DFT results

When Ga2Ge2Y3 (space group C2/m) is calculated with HSE06 hybrid DFT, the atomic volume is 22.2 Å³ per atom.
When RbK2OCl (space group P4/mbm) is calculated with optB88-vdW, the atomic volume is 27.6 Å³ per atom.
When tetragonal SrSnO3 (space group I4/mcm) is calculated with rSCAN, the atomic volume is 13.2 Å³ per atom. Measurements on SrSnO3 (Pnma) find a volume of 13.07 Å³/atom (diffraction).
When sigma-Ni2O7P2 is calculated with r2SCAN meta-GGA (remark: not the ground state), the atomic volume is 10.3 Å³ per atom. Experimentally, it has a volume of 10.68 Å³/atom (diffraction).
We ran r2SCAN meta-GGA on ordered MgS0.5Se0.5 (space group I-42d) and found that its atomic volume is 24.4 Å³ per atom.
We ran vdW-DF2 on Br2IZr (space group Cmcm) and found that its atomic volume is 36.4 Å³ per atom.
We ran r2SCAN meta-GGA on Ge (space group I4/mmm) and found that its atomic volume is 18.6 Å³ per atom. Experimentally, Ge (Fd-3m) has a volume of 22.63 Å³/atom (diffraction).
We ran PET-OMat-S (machine-learned potential) on Mo3Si4Tb2 (space group P2_1/c) and found that its atomic volume is 16.9 Å³ per atom.
We ran PET-OMat-S (machine-learned potential) on Ni2YZn (space group Pmma) and found that its atomic volume is 16.1 Å³ per atom.
We ran PET-OMat-S (machine-learned potential) on Au6Cu5In (space group P2/m) and found that its atomic volume is 15.8 Å³ per atom.
We ran DFT (PBEsol) on CaNbRu3Ta (space group I4/mmm) and found that its atomic volume is 16.8 Å³ per atom.
When Pd2Pt3Zn4 (space group P-3m1) is calculated with r²SCAN+D3(BJ)-ATM, the atomic volume is 14.1 Å³ per atom.
When Pd5Zn3 (space group Cmmm) is calculated with DFT (PBEsol), the atomic volume is 14.0 Å³ per atom.
We ran MACE-MPA-0 (machine-learned potential) on AgAl2CuSTe3 (space group P1) and found that its atomic volume is 27.3 Å³ per atom.
When NbRu3Ta2 (space group P4/mmm) is calculated with DFT (PBEsol), the atomic volume is 15.6 Å³ per atom.
When Bi2CaS4 (space group R-3m) is calculated with rVV10, the atomic volume is 26.0 Å³ per atom.
When SrNiO3 (space group R-3m) is calculated with PET-OMat-S (machine-learned potential), the atomic volume is 11.9 Å³ per atom.
When Al8In (space group I4/mmm) is calculated with DFT (PBEsol), the atomic volume is 17.3 Å³ per atom.
When AuNi2Sb2Sn2 (space group R-3m) is calculated with SevenNet-0 (machine-learned potential), the atomic volume is 20.7 Å³ per atom.
When AuGa3Y4 (space group Cm) is calculated with HSE06 hybrid DFT, the atomic volume is 24.2 Å³ per atom.
When BiCaClO2 (space group P2_1/m) is calculated with DFT (PBEsol), the atomic volume is 19.4 Å³ per atom.
When delta-Al3Ni2 is calculated with DFT (PBEsol), the atomic volume is 13.5 Å³ per atom.
We ran PET-OMAD-S (machine-learned potential) on N3Sc2Y (space group Pmmn) and found that its atomic volume is 12.2 Å³ per atom.
We ran PET-OMat-S+D3(BJ) (machine-learned potential) on AsSeCl (space group C2/m) and found that its atomic volume is 24.3 Å³ per atom.
We ran PET-OMAD-S (machine-learned potential) on AlRh6Zr (space group P4/mmm) and found that its atomic volume is 14.2 Å³ per atom.
We ran SevenNet-l3i5 (machine-learned potential) on C4CdInZn2Zr8 (space group Imm2) and found that its atomic volume is 17.9 Å³ per atom.
When AlCo6Fe3In2 (space group Immm) is calculated with r²SCAN+rVV10, the atomic volume is 12.4 Å³ per atom.
We ran MACE-MPA-0 (machine-learned potential) on AlB2-type TaB2 (space group P6/mmm) and found that its atomic volume is 9.2 Å³ per atom. In experiments on it, the volume is 8.81 Å³/atom (diffraction).
When AuV8 (space group I4/mmm) is calculated with r2SCAN meta-GGA, the atomic volume is 13.7 Å³ per atom.
When Hg2Se3Zn (space group Cm) is calculated with r2SCAN meta-GGA, the atomic volume is 27.1 Å³ per atom.
We ran MACE-MPA-0 (machine-learned potential) on Ni2Si (space group P-62m) and found that its atomic volume is 11.0 Å³ per atom. Experimentally, Ni2Si (P63/mmc) has a volume of 10.51 Å³/atom (diffraction).
We ran rVV10 on MoReS6Ti (space group Cm) and found that its atomic volume is 18.5 Å³ per atom.